First-principles data

NiTa2O6 (space group P42/mnm), (100) surface, 9.5 Å film by HSE12s (remark: doubtful: the k-points may have missed a band edge, or a crossing of bands) -> IP 9.3 eV
Sc2Te3 (space group Immm), (010) surface, 11.5 Å film by r2SCAN meta-GGA -> IP 5.4 eV
tetragonal SrZnCl₄(001) surface (space group I4₁/a, tetragonal), 7.1 Å thick layer by HSE06 hybrid DFT -> IP 8.6 eV
LiTl₂TiCl₆, (101̄0) surface slab, with a thickness of about 12 Å, orientation given in the ordered crystal's own axes by HSE06 hybrid DFT -> IP 5.8 eV
monoclinic HfZrS₂Se₂ (space group C2/m, monoclinic), isolated sheet, thickness 1 layer by r²SCAN+D3(BJ) -> IP 6.2 eV
monoclinic Cd₅HgTe₆(100) surface (space group C2, monoclinic), 6.9 Å thick layer by GGA-PBEsol -> IP 5.1 eV
monoclinic RbAgHgTe₂(100) surface (space group C2/m, monoclinic), 6.9 Å thick layer by GGA-PBEsol -> IP 4.0 eV
MgCd2Cl6 (space group C2/m), sheet, 1 layer by DFT-LDA -> IP 8.1 eV
orthorhombic FrLi₂As(010) surface (space group Pmmn, orthorhombic), 7.0 Å thick layer by GGA-PBEsol -> IP 2.8 eV
monoclinic ordered In₂S₁.₅Se₁.₅ (space group Pm, monoclinic), isolated sheet, thickness 1 layer by EV93 (remark: doubtful) -> IP 4.6 eV
rhombohedral AcFBrI (space group R3m, rhombohedral), isolated sheet, 2 layers thick by optB86b-vdW (remark: doubtful) -> IP 6.7 eV
trigonal Li₂ZrF₆(101̄1) surface, 12.6 Å thick layer by HISS -> IP 12.3 eV
tetragonal YScIn₂N₄(110) surface (space group P4mm, tetragonal), 7.0 Å thick layer by HSE12s -> IP 4.3 eV
monoclinic InSbSTe₂ (space group Pm, monoclinic), isolated sheet, 2 layers thick by r²SCAN+D3(BJ) (remark: doubtful) -> IP 5.6 eV
orthorhombic ordered InSe₀.₅S₀.₅(110) surface (space group Pmn2₁, orthorhombic), 11.4 Å thick layer by GGA-PBEsol -> IP 5.6 eV
monoclinic SnGeSe₃ (space group P2₁/c, monoclinic), isolated sheet, 2 layers thick by HSE06 hybrid DFT -> IP 5.6 eV
monoclinic CuIrS₂(010) surface (space group P2₁/m, monoclinic), 12.5 Å thick layer by GGA-PBEsol -> IP 5.2 eV
MgZrO3 (space group R-3), (0001) surface, 9.4 Å film by r²SCAN+D3(BJ)-ATM -> IP 5.8 eV
ZrS3, sheet by GGA-PBEsol -> IP 5.9 eV
monoclinic SrAgBiSe₃(010) surface (space group P2₁/m, monoclinic), 4.2 Å thick layer by r2SCAN meta-GGA -> IP 5.3 eV
monoclinic Sc₃BiS₆(010) surface (space group P2₁/m, monoclinic), 5.6 Å thick layer by TM -> IP 6.2 eV
monoclinic GaAl₄PAs₄(010) surface (space group Cm, monoclinic), 8.0 Å thick layer by HISS -> IP 6.2 eV
orthorhombic BaHOBr(010) surface (space group Pnma, orthorhombic), 4.3 Å thick layer by HLE17 -> IP 7.8 eV
Cu2SnS3 (space group Imm2), (010) surface, 17.1 Å film by r2SCAN meta-GGA -> IP 4.9 eV [experiment: Cu2SnS3 (Cc): ionisation energy 5.18 eV (powder, photoemission yield spectroscopy)]